First-principles data

Crystal, Space group, Case, Method, Remark, Result, experiment
monoclinic Rb5H3Cl2, "C2/m, No. 12", "(0 1 0)-oriented surface, 4.3 Å film", HSE12s, doubtful: it includes the strain energy of another functional's geometry, surface energy σ 0.15 J/m2, -
tetragonal RuO2, "P42/mnm, No. 136", "(1 1 0)-oriented surface, 12.6 Å film", HSEsol, -, calculated E_gap 0.00 eV, "bulk RuO2 (P42/mnm): band gap 0 eV (a metal, no gap)"
Cu3Ga3S2O4, P-1, -, DFT (PBEsol), -, average distance between S and its 4 nearest neighbours 2.302 Å, -
MnFeB2, Pmc21, -, OFR2, -, total magnetic moment per atom 0.81 μ_B/atom, "MnFeB2 (alloy, Pnma): saturation moment per atom 0.6816 μB (magnetometry)"
Cu3Au-type TaIr3, -, "(3 1 1)-oriented surface, 4.7 Å film", MS-PBEl, -, work function 4.81 eV, -
hexagonal RbSnBi, "P63mc, No. 186", "Ga_{Sn}, 1 in 8", r²SCAN+rVV10, "doubtful: the moment doesn't fit the electron count, so bands are partly filled on this k-mesh", net spin magnetisation per cell 0.778 μ_B; max. atomic spin moment m_s 0.145 μ_B, -
RuPdSi4, R-3m, "Al substituting for Si (4-fold site), 6.25% Al", rMS-RPBEl, -, electronic DOS in a window of about ±0.4 eV centered on the Fermi energy 0.398 states/eV per atom, -
Mg2In3, R-3m, "(10-11) surface, 11.5 Å film", DFT (PBEsol), -, electronic DOS in a window of about ±0.2 eV centered on the Fermi energy 0.414 states/eV per atom, -
VNbO4, I-4m2, "P substituting for O (next to 1 Nb and 2 V), 1 in 20", r²SCAN+D3(BJ)-ATM, -, spin polarisation of the electronic states near the Fermi level 70.80 %; net spin magnetisation per cell 6.644 μ_B; max. atomic spin moment m_s 1.623 μ_B, -
Be2Zn4TeSe5, Cm, -, DFT (PBEsol), -, mean atomic volume 21.4 A^3/atom, -
Cr2GaN, P63/mmc, -, DFT (r2SCAN), -, electronic DOS in a window of about ±0.4 eV centered on the Fermi energy 0.432 states/eV per atom; spin polarisation of the electronic states near the Fermi level 14.43 %; max. atomic spin moment m_s 2.260 μ_B, "ordered moment 1.56 μB (for Cr, 6 K, neutron powder diffraction)"
monoclinic ordered Ta0.5Nb0.5Mo5, "C2/m, No. 12", -, DFT (r2SCAN), -, calculated E_gap 0.00 eV, -
Pd4AgSn, -, "(100) thin film, about 8 Å thick (on the ordered crystal's own axes), with Au for the outermost Pd", DFT (r2SCAN), doubtful, electronic DOS in a window of about ±0.2 eV centered on the Fermi energy 0.326 states/eV per atom, -
tetragonal ZrGeO4, "I41/amd, No. 141", "(1 1 0)-oriented surface, 7.1 Å film", DFT (PBEsol), -, surface energy σ 1.15 J/m2, -
CdS, Pmmn, "As substituting for S (site 1 of 2), 1 in 12", TASK, "doubtful: the moment doesn't fit the electron count, so bands are partly filled on this k-mesh", net spin magnetisation per cell 0.781 μ_B; max. atomic spin moment m_s 0.212 μ_B, -
trigonal CV2, "P-3m1, No. 164", "Bi_{V}, 16.7% Bi", DFT (r2SCAN), -, electronic DOS in a window of about ±0.4 eV centered on the Fermi energy 0.544 states/eV per atom, -
rhombohedral AgBr3, "R-3m, No. 166", "(10-10)-oriented surface, 12.1 Å film", DFT (r2SCAN), -, mean NN distance 2.588 Å; separation of the film's two opposite outermost atomic planes 12.38 Å; minimum atomic pair distance r_min 2.425 Å, -
cubic Ca3MgF8, "Pm-3m, No. 221", -, DFT (r2SCAN), -, mean atomic volume 12.6 A^3/atom, -
RbMgCrF6, P312, "(11-20) surface, 10.5 Å film", PBEsol+DMFT, -, calculated E_gap 3.99 eV, -
cubic Ti3Pt, "Pm-3n, No. 223", "As_{Ti}, 1 in 24", DFT (PBEsol), -, electronic DOS in a window of about ±0.4 eV centered on the Fermi energy 1.126 states/eV per atom, -
C15 TiCo2, Fd-3m, "Cu substituting for Ti, 1 in 8", SevenNet-l3i5 (machine-learned potential), -, substitution energy 1.10 eV, -
orthorhombic Ti7Rh, "Immm, No. 71", "(1 0 0)-oriented surface, 7.7 Å film", hybrid DFT (HSE06), -, work function 3.49 eV, -
tetragonal ordered Hf0.5Zr0.5O2, "I41md, No. 109", "Ti_{Hf}, 1 in 4", MACE-MPA-0 (machine-learned potential), -, substitution energy 1.88 eV, -
tetragonal Ba2AuInO4, "P4/mmm, No. 123", "Hg_{Au}, 1 in 4", DD-r²SCANH, -, calculated energy of the lowest unoccupied state relative to the highest occupied state 1.470 eV; net spin magnetisation per cell 1 μ_B; max. atomic spin moment m_s 0.253 μ_B, -
tetragonal Fe2CoNi4, "I4/mmm, No. 139", "(1 1 0)-oriented surface, 8.7 Å film", DFT (r2SCAN), -, electronic DOS in a window of about ±0.2 eV centered on the Fermi energy 0.872 states/eV per atom; spin polarisation of the electronic states near the Fermi level -69.79 %; max. atomic spin moment m_s 3.243 μ_B, -
zeta′-Au5Sn, -, "Be_{Au} (next to 10 Au and 2 Sn), 1 in 20", hybrid DFT (HSE06), doubtful: it includes the strain energy of another functional's geometry, substitution energy 0.54 eV, -
BaRh2In, P63/mmc, "(10-10) surface, 4.0 Å film", HISS, -, work function 2.55 eV, -
Sc2InN3, P4/nmm, "(100) surface, 6.4 Å film", hybrid DFT (HSE06), -, ionization potential (IP) 4.01 eV, -
cubic GaB3N4, "P-43m, No. 215", -, PBEsol+D3, -, "Vickers hardness H_V from an empirical formula 34.50 GPa; speed of sound (longitudinal, polycrystalline) 11.74 km/s; aggregate shear-wave velocity V_S 7.080 km/s; Θ_D (elastic) 1207 K", -
trigonal Co2Ag, "P-3m1, No. 164", -, DFT (PBEsol), -, aggregate shear-wave velocity V_S 2.412 km/s; Θ_D (elastic) 347.0 K, -
La2Pt4AlGe3, P-4m2, "neutral Pt-on-Ge antisite (4-fold site), 30-atom cell", hybrid DFT (HSE06), -, electronic DOS in a window of about ±0.4 eV centered on the Fermi energy 0.448 states/eV per atom, -
monoclinic Ni3Si2Ge2, "Cm, No. 8", -, MS-PBEl, -, electronic DOS in a window of about ±0.4 eV centered on the Fermi energy 0.328 states/eV per atom, -